compound & space group & system & theory & remark & result & measured \\
\hline
Fe$_{2}$GeSi & P2$_{1}$ & under an applied pressure of 3 GPa & MACE-MPA-0 (machine-learned potential) & - & volume 11.5 Å³/atom & - \\
cubic ZrSrO$_{3}$ & Pm$\bar{3}$m & - & DFT-PBE & - & bulk modulus 153 GPa & ZrSrO3 (Pnma): bulk modulus 157 GPa (powder, quoted from McKnight et al. and Knight and Bull) \\
diamond cubic Sn & - & +1.6% [001] uniaxial strain, lateral dimensions fixed & GFN1-xTB (tight binding) & - & energy relative to the unstrained cell 2.118 meV/atom; uniaxial stress, positive in tension 1.191 GPa & - \\
SnMgN$_{2}$ & P$\bar{6}$m2 & - & WC & doubtful: it includes the strain energy of another functional's geometry & energy of formation -0.45 eV/atom & - \\
Bi$_{4}$PO$_{4}$I & C2/m & - & r²SCAN+rVV10 & - & calculated smallest direct gap 0.722 eV & - \\
MgCd7O8 & P3m1 & - & DFT-PBE & - & density 5.905 g/cm³; mean distance to the nearest neighbour 2.181 Å; lattice constant a 3.621 Å; lattice constant c 23.26 Å; mean distance from the Cd site to its 4 nearest neighbours 2.222 Å & - \\
zinc-blende ZnTe & - & -1% equibiaxial strain in (001) & DFT-PBE & doubtful & mean electronic relative permittivity 9.081; long-wavelength refractive index (mean over directions) 3.014 & unstrained ZnTe (cubic, F-43m): electronic permittivity 7.3 (300 K); unstrained ZnTe (zincblende, F-43m): refractive index 2.8 (at 1030 nm) \\
AlGa$_{3}$In$_{2}$Sb$_{6}$ & Cm & - & PET-MAD-S 1.6 (machine-learned potential) & without LO-TO splitting & top optical phonon 314 cm-1 & - \\